{"compound": "Ga6Si5", "space_group": "R-3c, #167", "method": "DFT (PBEsol)", "computed smallest direct gap [eV]": 0.393}
{"compound": "InN3Sc2", "space_group": "C2/m, #12", "method": "HSE06 hybrid DFT", "computed smallest direct gap [eV]": 2.144}
{"compound": "AgAsCdO4", "space_group": "I-4, #82", "system": "in the AgZnAsO4 lattice", "method": "M06", "computed smallest direct gap [eV]": 3.719}
{"compound": "delafossite CuInO2", "space_group": "R-3m", "system": "+1% uniaxial strain along [0001]", "method": "HSE06 hybrid DFT", "computed smallest direct gap [eV]": 2.559}
{"compound": "Hf2O8SiZr", "space_group": "I-42m, #121", "method": "HISS", "computed smallest direct gap [eV]": 6.879}
{"compound": "Cs2KNaSe2", "space_group": "P4mm, #99", "method": "r2SCAN0", "computed smallest direct gap [eV]": 3.232, "median energy of the optical transitions [eV]": 6.831}
{"compound": "Cd4SnSiO8", "space_group": "I-4", "method": "ωB97X", "computed smallest direct gap [eV]": 7.400}
{"compound": "Cd2InO8Sc3", "space_group": "R-3m, #166", "system": "(0001) in-plane biaxial strain of -2.4%", "method": "revM11", "computed smallest direct gap [eV]": 9.765}
{"compound": "C4Hf2SiTi", "space_group": "P3m1, #156", "method": "mTASK", "computed smallest direct gap [eV]": 1.770}
{"compound": "Br4Li2Mg", "space_group": "Cmmm, #65", "system": "under +0.75% shear between [100] and [001]", "method": "PBE0", "computed smallest direct gap [eV]": 6.536, "energy relative to the unstrained cell [meV/atom]": 0.038, "shear stress [GPa]": 0.067}
{"compound": "GePbS2", "space_group": "Amm2, #38", "method": "r2SCAN+rVV10", "computed smallest direct gap [eV]": 1.262}
{"compound": "CdZnTe2", "space_group": "P-4m2", "method": "evGW0@PBEsol", "computed smallest direct gap [eV]": 1.647}
{"compound": "As2Ga3Sb", "space_group": "P31m, #157", "method": "HSE06 hybrid DFT", "computed smallest direct gap [eV]": 0.482}
{"compound": "AgNa2RbSSe", "space_group": "Imm2, #44", "method": "HSE06 hybrid DFT", "computed smallest direct gap [eV]": 1.495, "hole mass (harmonic mean over directions) [m_e]": 0.653}
{"compound": "AlSb", "space_group": "F-43m, #216", "system": "under +0.75% shear between [110] and [001]", "method": "evGW0@r2SCAN", "computed smallest direct gap [eV]": 2.573, "experiment": "unstrained AlSb (F-43m): smallest direct gap 2.3 eV"}
{"compound": "As2LuO8Sc", "space_group": "I-4m2, #119", "method": "DFT-LDA", "computed smallest direct gap [eV]": 3.742}
{"compound": "BCa3O3Sb", "space_group": "P63/mmc, #194", "method": "HSE06 hybrid DFT", "computed smallest direct gap [eV]": 3.222}
{"compound": "N2SrZr", "space_group": "R-3m, #166", "system": "(0001) in-plane biaxial strain of +2.4%", "method": "DFT (PBEsol)", "computed smallest direct gap [eV]": 0.682}
{"compound": "AuBrCa2O2", "space_group": "R-3m, #166", "method": "RS-DDH", "computed smallest direct gap [eV]": 4.736}
{"compound": "Al2BaSe2Te2", "space_group": "Cccm, #66", "method": "MVS", "computed smallest direct gap [eV]": 3.317}
{"compound": "BeS2SeTeZn3", "space_group": "Pmm2, #25", "method": "DFT-LDA", "computed smallest direct gap [eV]": 1.129}
{"compound": "O3ZnZr", "space_group": "R-3, #148", "method": "PBE0", "computed smallest direct gap [eV]": 6.447}
{"compound": "Ba2BiNbO6", "space_group": "R-3, #148", "system": "(0001) in-plane biaxial strain of -2%", "method": "HISS", "computed smallest direct gap [eV]": 3.652, "experiment": "Ba2BiNbO6 (double perovskite, R-3): smallest direct gap 3.24 eV (film, UV-vis transmission and reflection)"}
{"compound": "CdZn3O4", "space_group": "P-4m2", "system": "+0.5% uniaxial strain along [001]", "method": "HSE06 hybrid DFT", "computed smallest direct gap [eV]": 1.816, "energy relative to the unstrained cell [meV/atom]": 0.055, "uniaxial stress, positive in tension [GPa]": 0.278, "experiment": "CdZn3O4 (alloy, P63mc): band gap 2.46 eV (film, near-band-edge luminescence)"}